Calculated properties

1. antifluorite Mg₂Pb: DFT (r2SCAN) isotropic shear modulus 33.3 GPa, isotropic Young's modulus 79.4 GPa, isotropic Poisson's ratio 0.192, elastic constant C11 81.1 GPa, elastic constant C12 23.9 GPa, elastic constant C13 23.9 GPa [measured: shear modulus = 28.3 GPa, Young's modulus = 68.2 GPa, Poisson's ratio = 0.21, C11 = 71.7 GPa, C12 = 22.1 GPa]
2. rock-salt RbCl [Fm-3m]: vdW-DF3-opt2 isotropic shear modulus 8.85 GPa, isotropic Young's modulus 22.8 GPa, isotropic Poisson's ratio 0.291, elastic constant C11 45.9 GPa, elastic constant C12 4.3 GPa, elastic constant C13 4.3 GPa [measured: shear modulus = 7.8 GPa, Young's modulus = 19.73 GPa (NaCl structure, polycrystal, 298 K, Voigt-Reuss-Hill average of single-crystal constants, from single-crystal elastic constants), Poisson's ratio = 0.268 (298.15 K), C11 = 36.45 GPa (rock salt, single crystal), C12 = 6.153 GPa (NaCl type, single crystal, 298 K)]
3. scheelite LiGdF₄: r2SCAN+rVV10 spin moment of Gd 6.87 μB
4. Pb4FeSb6S14 [P21/c]: hybrid DFT (HSE06) computed band gap 1.88 eV
5. B2 ScPt [Pm-3m]: DFT (LDA) lattice constant a 3.229 Å [measured: a = 3.268 Å (CsCl type)]
6. TlAgSe₂ [P3̄1m]: PBE+D3 formation energy 0.14 eV per atom
7. BaSm₂ZnO₅ [Pnma]: PBE+D3 (remark: of the electrons alone, at long wavelengths) refractive index 2.16, birefringence 0.0341
8. ilmenite NaBiO₃ [R3̄]: AM05 volume 14.8 Å³ per atom [measured: volume = 14.31 Å³/atom (diffraction)]
9. Nb₄AlC₃ MAX phase: revPBE isotropic shear modulus 145 GPa, isotropic Young's modulus 353 GPa, isotropic Poisson's ratio 0.220, elastic constant C11 416 GPa, elastic constant C12 119 GPa, elastic constant C13 123 GPa [measured: shear modulus = 127 GPa (413 MAX phase), Young's modulus = 306 GPa (413 MAX phase), Poisson's ratio = 0.2 (413 MAX phase)]
10. LiCrGe₂O₆ [P2₁/c]: r2SCAN+U net magnetic moment 0.30 μB per atom
11. spinel CoCr₂O₄ [Fd3̄m]: rVV10 computed band gap 0.63 eV [measured: band gap = 2.5 eV (single crystal, 10 K, optical conductivity onset from reflectivity)]
12. Be2C [Fm-3m]: r2SCAN+D4 volume 6.7 Å³ per atom [measured: volume = 6.77 Å³/atom (diffraction)]
13. α-Dy: RPBE elastic constant C33 79.1 GPa, elastic constant C44 25.3 GPa, elastic constant C66 25.9 GPa [measured: C33 = 78.71 GPa (α, hcp, single crystal, 298 K, adiabatic), C44 = 24.27 GPa (α, hcp, single crystal, 298 K, adiabatic), C66 = 26.4 GPa (hexagonal, single crystal, 4.2 K)]
14. CsYTe₃O₈ [R3̄]: vdW-DF2 lattice constant a 7.584 Å, lattice constant c 29.952 Å [measured: a = 7.377, c = 28.933 Å (298 K, diffraction)]
15. geikielite (MgTiO₃) [R3̄]: r2SCAN+D4 static dielectric constant 17.7 [measured: static permittivity = 16]
16. matlockite-type BaClF: DFT (r2SCAN) lattice constant c 7.238 Å [measured: c = 7.225 Å (PbFCl type)]
17. BN [F4̄3m]: DFT (LDA) static dielectric constant 6.7 [measured: static permittivity = 7.1 (300 K, infrared reflectivity)]
18. higher manganese silicide Mn₁₅Si₂₆: DFT (PBEsol) lattice constant a 5.440 Å, lattice constant c 64.439 Å [measured: a = 5.53 Å (approximate, common to the higher manganese silicides)]
19. W [Im3̄m]: r2SCAN+rVV10 isotropic shear modulus 166 GPa, isotropic Young's modulus 427 GPa, isotropic Poisson's ratio 0.283, elastic constant C11 568 GPa, elastic constant C12 208 GPa, elastic constant C13 208 GPa [measured: shear modulus = 151.4 GPa (single crystal, maximum over crystal directions), Young's modulus = 415 GPa (293 K), Poisson's ratio = 0.29 (wire), C11 = 501 GPa (bcc, single crystal, 298 K), C12 = 198 GPa (bcc)]
20. LuAu₂ [I4/mmm]: r2SCAN+rVV10 volume 19.4 Å³ per atom
21. DyFeO₃ orthoferrite: PBE+D3 (remark: of the electrons alone, at long wavelengths) refractive index 3.51, birefringence 0.239 [measured: size of the birefringence = 0.034 (orthorhombic perovskite, at 633 nm)]
22. Cs2Ba3(P2O7)2 [P212121]: optB86b-vdW volume 17.5 Å³ per atom [measured: volume = 17.60 Å³/atom (296 K, diffraction)]
23. KPb₂Cl₅ [P2₁/c], geometry from r2SCAN plus rVV10 nonlocal correlation: HISS (remark: it relaxed far from the starting structure) computed least direct gap 5.13 eV [measured: band gap = 4.79 eV (monoclinic)]
24. CuAl2-type Fe₂B: optB86b-vdW spin moment of Fe 1.81 μB [measured: ordered moment = 1.9 μB (tetragonal CuAl2-type, for Fe)]
25. Tl₂CdSnSe₄ [I4̄2m]: OFR2 lattice constant a 8.016 Å, lattice constant c 6.858 Å [measured: a = 8.049, c = 6.857 Å (polycrystal, powder X-ray diffraction)]
26. CsLiSO₄ [Pnma]: revPBE volume 18.3 Å³ per atom [measured: volume = 16.19 Å³/atom (diffraction)]
27. RbFeMo₂O₈ [P3̄m1]: vdW-DF2 volume 18.5 Å³ per atom
28. TlCl [Pm-3m]: HSEsol (remark: of the electrons alone, at long wavelengths) refractive index 2.26, birefringence 0.000 [measured: refractive index = 2.247 (at 589 nm, 298 K)]
29. rhombohedral CsGeCl₃ [R3m]: HSE06+D3 computed least direct gap 2.47 eV
30. BaMgF₄ [Cmc2₁]: LAK volume 14.5 Å³ per atom [measured: volume = 14.50 Å³/atom (200 K, diffraction)]
31. scheelite-type SrMoO₄, r2SCAN-optimized structure: r2SCAN with independent particles and HSE06's gap, at 589 nm refractive index 2.02, birefringence 0.0472 [measured: refractive index = 1.91 (at 589 nm)]
32. orthorhombic LuFeO₃ [Pnma]: r2SCAN+rVV10 (remark: in its own antiferromagnetic order) net magnetic moment 0.00 μB per atom [measured: saturation moment per atom = 0.0108 μB (orthoferrite, in a saturating field, weak ferromagnetic moment of canted antiferromagnet)]